crystal; symmetry; case; theory; remark; result; measured
CdTe; Pmmn; (100) surface plane, slab thickness = 11.5 Å; HSEsol+SOC; -; electron affinity 3.87 eV; CdTe (F-43m): electron affinity = 4.28 eV
C15 TiCo2; Fd-3m; Au substituting for Co, 1 in 16; DFT-HSE06; doubtful: it includes the strain energy of another functional's geometry; substitution energy -9.43 eV; -
Ba4Au5Ge3; Cm; neutral vacancy on the germanium sublattice (VGe) (next to 3 Au and 1 Ge), 36-atom supercell, referenced to the pure elements; DFT-HSE06; doubtful: it includes the strain energy of another functional's geometry; formation energy 1.26 eV; -
Ge2Si5C; Amm2; O substituting for C, 1 in 4; DFT-r2SCAN; -; substitution energy -2.42 eV; -
BaCaSb; P4/nmm; (101) surface plane, slab thickness = 12.9 Å; optB86b-vdW; -; work function 3.32 eV; -
CdGeO3; C2/c; (001) surface plane, slab thickness = 5.3 Å; DFT-HSE06; -; computed smallest direct gap 2.963 eV; -
Fe2Pd8Au; C2/m; (100) surface plane, slab thickness = 13.2 Å; HSE12; doubtful; spin polarisation near the Fermi level -30.66 %; -
Te4O9; R-3; palladium at the tellurium position (PdTe) (6-fold site), 1 out of 8; SOGGA11; doubtful: it includes the strain energy of another functional's geometry; substitution energy 5.79 eV; -
Ti2InAl; P4/mmm; (110) surface plane, slab thickness = 6.1 Å; DFT-PBEsol; -; surface energy 1.64 J/m2; -
Sc2V2Ge2N; I4/mmm; gallium at the germanium position (Ga(Ge)), 1 out of 10; DFT-r2SCAN; doubtful: the cells may differ in a second way, such as a distortion that only some of them made, so their differences needn't come from the stated change; "lattice constant a 3.906 Å; lattice constant c 13.99 Å; mean distance from the doped site to its 9 nearest neighbours 2.780 Å; change in volume per atom 0.137 %"; -
CaPtSb; Pnma; -; DFT-HSE06; -; density of states within about 0.4 eV of the Fermi level 0.332 states/eV per atom; -
LaNi2Zn5; Immm; (010) surface plane, slab thickness = 7.2 Å; DFT-r2SCAN; -; surface energy 1.27 J/m2; -
Ta4ScV7; P2/m; far configuration; DFT-r2SCAN; doubtful: the average over energy may be far from the value at the Fermi level itself, and can even change the other way; density of states within about 0.4 eV of the Fermi level 1.341 states/eV per atom; -
AlGaTe2; Cm; -; r2SCAN+D3(BJ); -; bulk modulus 25 GPa; -
Ta3MoAsP3; Amm2; -; DFT-HSE06; -; bulk modulus 216 GPa; -
WMo2VS8; P3m1; neutral vacancy on the sulfur sublattice (v(S)) (site 6 of 8), 36-atom supercell; rVV10; -; "mean outward shift of the defect site's first shell of neighbours -0.008 Å; largest shift of a host atom 0.088 Å"; -
TeSO4; Cc; neutral vacancy on the oxygen sublattice (VO) (site 1 of 4), 24-atom supercell, referenced to the pure elements; r2SCAN+rVV10; doubtful: it includes the strain energy of another functional's geometry; formation energy 2.98 eV; -
CaMgIn; I4/mmm; silver at the magnesium position (AgMg), 1 out of 10; DFT-PBEsol; -; substitution energy -0.19 eV; -
MgB7; C2/m; beryllium at the magnesium position (BeMg) (2-fold site), 1 out of 8; DFT-HSE06; -; substitution energy 1.44 eV; -
Sc6IrSb2; P-62m; (10-10) surface, 6.6 Å film; HSE12; -; computed band gap 0.00 eV; -
TiPdIn; P63/mmc; neutral nitrogen interstitial (N(i)), 36-atom supercell, referenced to the pure elements; DFT-HSE06; doubtful: it includes the strain energy of another functional's geometry; formation energy 0.03 eV; -
NaLa2FeO6; R-3; zirconium at the lanthanum position (ZrLa), 1 out of 6; vdW-DF-cx; -; "net spin moment of the cell 8 μB; largest spin moment on one atom 2.181 μB"; -
BaPdO3; C2/m; -; r2SCAN+rVV10; -; volume 14.6 Å³/atom; -
CsYSnCl6; P312; (11-20) surface plane, slab thickness = 7.2 Å; DFT (LDA); -; computed band gap 3.82 eV; -
SnPtO4; I41md; nitrogen at the oxygen position (NO) (next to 1 Pt and 2 Sn), 1 out of 16; DFT-r2SCAN; doubtful: the cell isn't fully relaxed; "net spin moment of the cell 1 μB; largest spin moment on one atom 0.644 μB"; -
Hf3SSe3Te2; P3m1; neutral Te vacancy (site 1 of 2), 36-atom cell, from the pure elements; r2SCAN+SOC; doubtful: it includes the strain energy of another functional's geometry; formation energy 3.08 eV; -
Ru2InPb3; Fmmm; -; PET-OMAD-S (machine-learned potential); -; formation energy 0.36 eV/atom; -
Y2Co5Ni5; Pmmm; Pt substituting for Ni (next to 4 Co and 4 Ni), 1 in 10; HISS; doubtful: the cells may be in different spin or electronic states, so their differences needn't come from the stated change; "density of states within about 0.4 eV of the Fermi level 0.256 states/eV per atom; spin polarisation near the Fermi level -3.76 %; net spin moment of the cell 22.77 μB; largest spin moment on one atom 2.139 μB"; -
W2FeB2; P4/mbm; C substituting for B, 1 in 12; PBEsol+DMFT; -; "largest lasting moment of a d shell in the paramagnet 1.445 μB; largest instantaneous moment of a d shell 2.102 μB"; -
FeSi2; Cmce; chromium at the iron position (CrFe) (site 2 of 2), 1 out of 8; DFT (LDA); doubtful: it includes the strain energy of another functional's geometry; substitution energy 1.75 eV; -
KNaPtTe2; Cmc21; Sb substituting for Te (7-fold site), 1 in 12; DFT-HSE06; -; "computed gap between filled and empty levels 0.749 eV; net spin moment of the cell 1 μB; largest spin moment on one atom 0.271 μB"; -
YInSe3; P3m1; neutral H interstitial, 35-atom cell; rVV10; doubtful; computed widest gap near the Fermi level 0.346 eV; -